DFT results

potassium thallium scandium bromide K₂TlScBr₆ in Fm3̄m, #225, pressurized to 4 GPa by DFT-PBEsol → volume per atom 32 Å³/atom
hafnium tungsten oxide HfWO₅ in C2, #5, pressurized to 8 GPa by DFT-PBEsol → volume per atom 11 Å³/atom
Ge₂Sb₂S₅ in Cm, #8, +0.8% uniaxial strain parallel to [001] by DFT-PBEsol → volume per atom 22 Å³/atom
Na₂Ti₂Sb₂O in I4/mmm, #139 by MACE-MPA-0 (machine-learned potential) → volume per atom 20 Å³/atom; vs experiment: volume = 20.40 Å³/atom (diffraction)